Simulation summary

Task: estimate the MS2 result for InGaAs2 (P3m1).
Answer: calculated Eg 0.0 eV
In the lab, Ga0.5In0.5As (alloy) shows a band gap of 0.8 eV (polycrystal, 100 K, direct, n = 5e16 to 2.5e18 cm-3, photoconductivity).

Task: estimate the LDA result for rhombohedral MoV4P5 (R-3m, #166) (under 8 GPa).
Answer: electronic density of states near the Fermi level (within about 0.2 eV) 0.929 states/eV per atom

Q: What does vdW-DF-C09 give for orthorhombic InVO4 (Cmmm, #65)?
A: The E_f is -2.1 eV per atom.

Q: What does PET-OMat-S+D3(BJ) (machine-learned potential) give for Hg2SeTe (P-4m2) (+3.6% shear strain between [110] and [001]) (remark: without LO-TO splitting)?
A: The top zone-centre optical mode is 150 cm^-1.

Task: estimate the WC result for trigonal HfZrCrN3 (P3m1, #156) (uniaxial strain ∥ [1-100]: +1.5%).
Answer: electronic density of states near the Fermi level (within about 0.4 eV) 0.309 states/eV per atom and maximum local spin moment 1.861 μB

Task: estimate the HSE06 result for a sheet of BiSbSTe2 (remark: doubtful).
Answer: ionization energy 6.3 eV

Task: estimate the mBJ result for trigonal ScLuO3 (P-3m1, #164).
Answer: hole effective mass (harmonic mean over directions) 1.270 m₀

Q: What does PBEsol give for tetragonal In5N2P2As (I-4m2, #119) (-2% biaxial strain parallel to (001))?
A: The cell volume per atom is 21 Å³/atom.

Task: estimate the PET-OMAD-S (machine-learned potential) result for monoclinic Si4C3Ge (Cm, #8) (uniaxial strain ∥ [001]: +2%).
Answer: cell volume per atom 13 Å³/atom

Task: estimate the r²SCAN result for trigonal HfTaMoC3 (P-3m1, #164) (under 15 GPa).
Answer: change in cell volume -4.341 %

Task: estimate the r²SCAN result for trigonal Zn3SSeTe (P3m1, #156).
Answer: cell volume per atom 19 Å³/atom

Task: estimate the PBE result for orthorhombic W2MoS6O3 (Cmmm, #65).
Answer: electronic density of states near the Fermi level (within about 0.4 eV) 0.317 states/eV per atom

Q: What does PBEsol give for trigonal ordered In1.5Al1.5N2As (P3m1, #156)?
A: The E_f is -0.3 eV per atom.

Q: What does PET-OMat-S+D3(BJ) (machine-learned potential) give for monoclinic ordered InP0.375As0.625 (Pm, #6)?
A: The elastic Debye temperature θD is 249.4 K.

Task: estimate the PBEsol result for Pt4GeSi3 (Pm).
Answer: cell volume per atom 15 Å³/atom

Task: estimate the optB88-vdW result for 1T-SnSe2 (P-3m1, #164) (remark: without LO-TO splitting).
Answer: top zone-centre optical mode 226 cm^-1

Q: What does HSE06@PBE give for defect chalcopyrite HgGa2Se4 (I-4, #82) (uniaxial strain ∥ [001]: +1.5%)?
A: The calculated Eg is 1.8 eV.
Experiment gives unstrained HgGa2Se4 (defect chalcopyrite, I-4) a band gap of 1.95 eV (298 K).

Task: estimate the GW (G0W0 from LDA) result for 2H-SnS2 (P-3m1, #164) (-1.6% biaxial strain parallel to (0001)).
Answer: calculated smallest direct gap 2.671 eV
Experiment gives unstrained SnS2 (CdI2 type (C6), P-3m1) a smallest direct gap of 2.88 eV (direct transition, optical absorption).

Task: estimate the PET-OMAD-S (machine-learned potential) result for monoclinic In6Se7 (P21/m, #11) (uniaxial strain ∥ [100]: -1%).
Answer: strain energy 0.324 meV per atom and applied uniaxial stress (σ > 0 for tension) -0.448 GPa

Q: What does PBE give for cubic AlAs (uniaxial strain ∥ [001]: +4.5%)?
A: The cell volume per atom is 24 Å³/atom.
When unstrained AlAs (F-43m) is measured, the volume is 22.67 Å³/atom (diffraction).

Task: estimate the PBEsol result for rhombohedral ZnSiN2 (R3m, #160).
Answer: CBM effective mass 0.22 m₀

Q: What does PBEsol give for monoclinic Ta3Si3C5 (Cm, #8) (+3% biaxial strain parallel to (001))?
A: The lattice constant a is 4.671 Å, the b-axis lattice constant is 10.32 Å, the lattice constant c is 5.431 Å, the crystallographic density Dx is 9.476 g/cm3, the ⟨dNN⟩ is 1.942 Å and the distance from silicon to the closest atom in its first coordination shell is 1.829 Å.

Q: What does PBE give for orthorhombic TaOSe (Pmn21, #31)?
A: The cell volume per atom is 17 Å³/atom.

Task: estimate the PET-OMat-S (machine-learned potential) result for trigonal Ir4CoAl3 (P3m1, #156).
Answer: C44 91.83 GPa